| Compound | Space group | Case | measured | Method | Remark | Result |
|---|---|---|---|---|---|---|
| AlTaO4 | C2/m | -3.6% biaxial strain in the (001) plane | - | PBE0@PBE | - | calculated E_gap 6.7 eV |
| tetragonal Ag3CuNi2Sn2 | #115 | -0.8% uniaxial strain parallel to [100] | - | LDA | - | density of states within about 0.2 eV of the Fermi energy 0.462 states/eV per atom |
| orthorhombic ordered CdS0.2Se0.8 | #71 | - | - | PET-MAD-S 1.6 (machine-learned potential) | - | cell volume per atom 22 Å³/atom |
| tetragonal O6PbSrTi2 | #123 | (001) plane strained biaxially by +1% | - | r2SCAN+rVV10 | - | cell volume per atom 12 Å³/atom |
| Cs2RbF3 | I4/mmm | -1.2% biaxial strain in the (110) plane | - | PBE0@PBE | - | calculated E_gap 8.0 eV |
| AlBP2 | Pm | -0.5% uniaxial strain along [001] | - | CHGNet 0.3.0 (machine-learned potential) | - | cell volume per atom 16 Å³/atom |
| trigonal ordered TiSe0.5Te1.5 | #156 | constrained to the Mo2SeTe3 lattice | - | PBE | - | calculated E_gap 0.0 eV |
| rhombohedral HgPbSeTe | #160 | - | - | PBEsol | - | Debye temperature (elastic) 123.3 K |
| orthorhombic ordered Sn0.75Ge0.25O2 | #65 | - | - | PW91 | doubtful: it includes the strain energy of another functional's geometry | energy per atom referenced to the Immm atomic arrangement -4.253 meV per atom |
| κ-aluminum oxide | - | - | Al2O3 (α (sapphire), R-3c): band gap 8.8 eV | HSE06 | - | calculated minimum direct band gap 7.005 eV |
| hexagonal ordered InSe0.5S0.5 | #187 | (0001) plane strained biaxially by -1% | - | PBE0@PBE | - | calculated E_gap 2.1 eV |
| tetragonal Hf2KLaO6 | #121 | - | - | MACE-MPA-0 (machine-learned potential) | - | E_f -3.4 eV atom⁻¹ |
| Ruddlesden-Popper barium orthostannate | - | (001) plane strained biaxially by -1.2% | - | PBE0@PBE | - | calculated minimum direct band gap 5.180 eV |
| orthorhombic CaCu3Zn2 | #65 | under uniaxial strain of +3% in the [100] direction, other dimensions fixed | - | PW91 | doubtful: the k-mesh, or the interpolation on it, may be too coarse | density of states within about 0.2 eV of the Fermi energy 0.442 states/eV per atom |
| orthorhombic Al2Ce2GeSi | #44 | -2% uniaxial strain parallel to [001] | - | PBE | - | net magnetic moment μ 0.3 μB/atom |
| trigonal cadmium fluoride | #152 | - | CdF2 (Fm-3m): smallest direct gap 8.4 eV | PBE | - | calculated minimum direct band gap 2.253 eV |
| L12 Pd3Fe | Pm-3m | - | - | MEAM (force field) | - | cell volume per atom 14 Å³/atom |
| HfSSe | - | nanosheet | - | PW91 | - | ionization potential (IP) 5.7 eV |
| hexagonal Cd2In2O5 | #194 | - | - | MACE-MPA-0 (machine-learned potential) | - | incompressibility 117 GPa |
| Zn4WO7 | F-43m | - | - | PBE | - | electron effective mass m* 1.15 m_0 |
| In2O | Pn-3m | - | - | RPBE | - | cell volume per atom 23 Å³/atom |
| hexagonal ordered W0.25Mo0.75O2 | #187 | -1% uniaxial strain parallel to [1-100] | - | rev-vdW-DF2 | - | electron effective mass m* 0.65 m_0 |
| tetragonal Ga2Zr3 | #127 | [100]–[001] shear strain: +4.5% | - | PET-OMat-S (machine-learned potential) | - | E_strained − E_unstrained 10.97 meV per atom; shear stress 3.847 GPa |
| monoclinic Bi2Cd3Pd3 | #6 | - | - | PBEsol | - | cell volume per atom 20 Å³/atom |
| tetragonal O9Pb3Ru2Sn | #123 | (110) plane strained biaxially by +0.5% | - | PBEsol | - | cell volume per atom 13 Å³/atom |
| orthorhombic GeHf2O8Si | #35 | [001]–[100] shear strain: +5.4% | - | HSE06@PBE | - | calculated E_gap 4.7 eV |
| hexagonal ordered W0.5Mo0.5S2 | #187 | - | W0.5Mo0.5S2 (alloy, P63/mmc): band gap 1.4 eV (photoluminescence at ambient conditions) | HSE06@PBE | - | calculated E_gap 1.3 eV |
| hexagonal Hg2La | #191 | (0001) plane strained biaxially by -3% | - | LDA | without LO-TO splitting | highest phonon wavenumber at q = 0 (without LO–TO splitting) 142 cm^-1 |
| monoclinic NbO6RuSr2 | #12 | - | - | PBEsol | - | shortest bond length from Nb to its first coordination sphere 1.975 Å; d_max from Nb to its first coordination shell 1.976 Å |
| rhombohedral ordered Ga0.5Al0.5P | #160 | (0001) plane strained biaxially by +4.5% | - | GFN1-xTB (tight binding) | - | cell volume per atom 23 Å³/atom |
| trigonal CoFeNi | #156 | -1.5% uniaxial strain parallel to [0001] | - | PBE | - | calculated E_gap 0.0 eV |
| rhombohedral GaO3Y | #161 | - | - | MACE-MPA-0 (machine-learned potential) | - | Voigt–Reuss–Hill shear modulus 61.40 GPa; VRH Young's modulus 157.7 GPa; elastic stiffness constant C11 278.6 GPa; elastic stiffness constant C12 140.1 GPa; elastic stiffness constant C13 67.88 GPa; elastic stiffness constant C33 121.2 GPa |